Calculated properties

Compound & Space group & Functional & Formation energy [eV/atom] & measured \\
\hline
cubic ScTiN2 & Fd-3m & DFT (r2SCAN) & -2.07 & - \\
cubic Na3FeCrV3O12 & Ia-3 & DFT (r2SCAN) & -2.41 & - \\
rhombohedral KTh2(PO4)3 & R-3c & DFT (r2SCAN) & -3.09 & - \\
monoclinic HfGe4O10 & C2/m & DFT (r2SCAN) & -2.14 & - \\
orthorhombic ordered Ta0.5Nb0.5B & Amm2 & DFT-PBEsol & -0.86 & - \\
orthorhombic SiNCl & Pca2_1 & r²SCAN+rVV10 & -1.42 & - \\
trigonal HfPo2 & P-3m1 & r²SCAN+rVV10 & -0.65 & - \\
tetragonal Sr3Ca3Mn5TiO18 & I-4 & r²SCAN+U & -2.67 & - \\
Cs4Rb6K4Si4Te3F24 & R-3m & DFT (r2SCAN) & -2.97 & - \\
B33 ZrCu & - & DFT (r2SCAN) & -0.13 & - \\
CaIr2Si2 & I4/mmm & DFT (r2SCAN) & -1.02 & - \\
Hf7Pd35Te12 & Cmmm & DFT (r2SCAN) & -0.65 & - \\
Cu3GaS4 & I-42m & DFT (r2SCAN) & -0.51 & - \\
tetragonal Cs2(N3)I & P4/mbm & r²SCAN+rVV10 & -0.78 & - \\
orthorhombic NiPt2B & Pnma & DFT (r2SCAN) & -0.21 & - \\
tetragonal ordered In0.5Ga0.5N & I-42d & DFT (r2SCAN) & -0.34 & - \\
cubic Th2S3F2 & Ia-3d & DFT (r2SCAN) & -2.97 & - \\
BaMg3Mo6O16 & R-3m & DFT (r2SCAN) & -2.30 & - \\
tetragonal La15Pt44B16 & P4/mmm & DFT (r2SCAN) & -0.93 & - \\
hexagonal FeW7Se16 & P-6m2 & DFT (r2SCAN) & -0.52 & - \\
rhombohedral CoAlSi2Te6 & R3 & r²SCAN+rVV10 & -0.21 & - \\
monoclinic Ag8Hg3RhSn4Te8Se8 & C2 & r²SCAN+rVV10 & -0.17 & - \\
alpha-Na2MoO4 & - & hybrid DFT (HSE06) & -2.07 & formation enthalpy -1466 kJ/mol, or -2.171 eV/atom (powder, 298.15 K, solution calorimetry in NaOH solution) \\
Yb2NiCdSn2 & Pmc21 & DFT (r2SCAN) & -0.54 & - \\
Sr2BeSb2 & Pnma & r²SCAN+rVV10 & -0.91 & - \\
tetragonal Sc3PdCu & P4/nmm & DFT (r2SCAN) & -0.45 & - \\
cubic K2BiPaO6 & Fm-3m & DFT (r2SCAN) & -2.36 & - \\
Fr6AlSb3 & P21/m & r²SCAN+rVV10 & -0.56 & - \\
monoclinic CoCuIn2Sn4 & C2/m & DFT (r2SCAN) & 0.08 & - \\
Cu24As7S32At & P-42m & r²SCANh & -0.26 & - \\
orthorhombic ordered W0.25Mo0.75N & Cmc2_1 & DFT (r2SCAN) & -0.47 & - \\
monoclinic RhSnBr5 & P2_1 & DFT (r2SCAN) & -0.70 & - \\